Task: estimate the HSE06 result for intermetallic AgCu₂Al₂ (space group No. 8).
Answer: calculated band gap 0.00 eV

Q: What does HSEsol give for niobium vanadium sulfide (NbV₂S₆) (space group No. 148)?
A: The calculated band gap is 0.00 eV.

Q: What does PBEsol give for lanthanum rhodium antimonide (La₂Rh₂Sb) (space group No. 71)?
A: The calculated band gap is 0.00 eV.

Q: What does r2SCAN give for HgCd₂S₂Te (space group No. 44) (biaxially strained by -1.5% in the (010) plane)?
A: The calculated band gap is 0.42 eV.

Q: What does HSE06 give for cobalt aluminum silicide (Co₂Al₂Si) (space group No. 164) (uniaxial [0001] strain of +1%)?
A: The calculated band gap is 0.00 eV.

Task: estimate the r2SCAN result for intermetallic InRhPdZn (space group No. 216).
Answer: calculated band gap 0.00 eV

Q: What does SG4 give for barium iridium oxide (Ba₂IrO₄) (space group No. 139) (biaxially strained by +1% in the (110) plane)?
A: The calculated band gap is 0.00 eV.
Measurements on Ba2IrO4 (I4/mmm) find a band gap of 0.11 eV (film, 295 K, optical absorption edge).

Task: estimate the optB88-vdW result for LaCd2 (space group Fd-3m).
Answer: calculated band gap 0.00 eV

Q: What does DD-RSH-CAM+SOC give for cesium beryllium antimonide (Cs₄BeSb₂) (space group No. 166)?
A: The calculated band gap is 2.16 eV.

Task: estimate the HSEsol result for Si₂SnGe (space group No. 9).
Answer: calculated band gap 0.88 eV

Task: estimate the r2SCAN+D3(BJ) result for SrMg2As2 (space group I4/mmm).
Answer: calculated band gap 0.88 eV

Q: What does RS-DDH give for C₃BrN (space group No. 11)?
A: The calculated band gap is 6.22 eV.